DFT results

| Crystal | Space group | System | Method | Remark | Computed band gap [eV] | experiment |
|---|---|---|---|---|---|---|
| In6AlSb7 | R3 | - | GW (G0W0@r²SCAN) | - | 0.53 | - |
| ErAuAg intermetallic | I4mm, tetragonal | - | GGA-PBEsol | - | 0.00 | - |
| C4H20B4I2N2O6 | P-1 | at 3 GPa | HISS+SOC | - | 4.55 | - |
| yttrium copper silicide (YCuSi) | P4/nmm, tetragonal | - | HSE12 | - | 0.00 | - |
| zirconium titanium germanide (ZrTi3Ge2) | Fmm2, orthorhombic | +2.4% uniaxial deformation along [100], cell otherwise fixed | LDA | - | 0.00 | - |
| aluminum scandium indium nitride (Al3Sc2In2N7) | I4/mmm, tetragonal | (001) in-plane biaxial strain of +0.75% | r²SCAN | - | 1.00 | - |
| TiGa7 | Fm-3m | - | HSE | - | 0.00 | - |
| strontium tin oxide (Sr4Sn3O10) | I4/mmm, tetragonal | - | r²SCAN50 | - | 7.04 | - |
| Ga2InBSb4 | R3m, rhombohedral | pressurized to 1 GPa | GGA-PBEsol | - | 0.00 | - |
| W3SnSe8 | P-6m2 | - | HSE06+D3(BJ) | - | 0.00 | - |
| PbGe2SeTe2 | Immm | - | GGA-PBEsol | - | 0.28 | - |
| LiGeN | Pnma, orthorhombic | - | DD-r²SCANH | - | 4.57 | - |
| Hf3Zr3RuBi2 intermetallic | P-62m, hexagonal | - | TPSS | - | 0.00 | - |
| NiCuAl4 intermetallic | P3m1, trigonal | (10-10) in-plane biaxial strain of -1% | GGA-PBEsol | - | 0.00 | - |
| yttrium tungsten oxide (Y6WO12) | R-3, rhombohedral | -1% axial strain in the [0001] direction | HSE12s | - | 4.78 | - |
| rhodium silicide (RhSi2) | Fm-3m, cubic | - | rMS-RPBEl | - | 0.00 | - |
| NiAgAu2In2 intermetallic | P3m1, trigonal | - | HSE | - | 0.00 | - |
| AuCa2O2Cl | R-3m, rhombohedral | (0001) in-plane biaxial strain of +1% | RS-DDH | doubtful: the k-points may have missed a band edge, or a crossing of bands | 4.86 | - |
| Cu2Rb2STe | Amm2, orthorhombic | +3% axial strain in the [010] direction | PBEsol+D3(BJ) | - | 1.41 | - |
| fluorite-type bismuth dioxide | - | - | HSE | - | 0.00 | BiO2 (C2/c): band gap 2.0 eV (powder) |
| SrFeBi2O6 | R3 | +3% uniaxial strain along [0001], other dimensions held | PBEsol+DMFT | - | 0.00 | - |
| GaAl2InSb3As | Pm, monoclinic | - | WC | - | 0.00 | - |
| barium lead bromide (Ba4PbBr10) | I4/m, tetragonal | - | HSE | - | 4.81 | - |
| CuAu-type copper indium sulfide | - | +1% axial strain in the [110] direction | HSE | - | 1.22 | unstrained CuInS2 (chalcopyrite, I-42d): band gap 1.55 eV (direct) |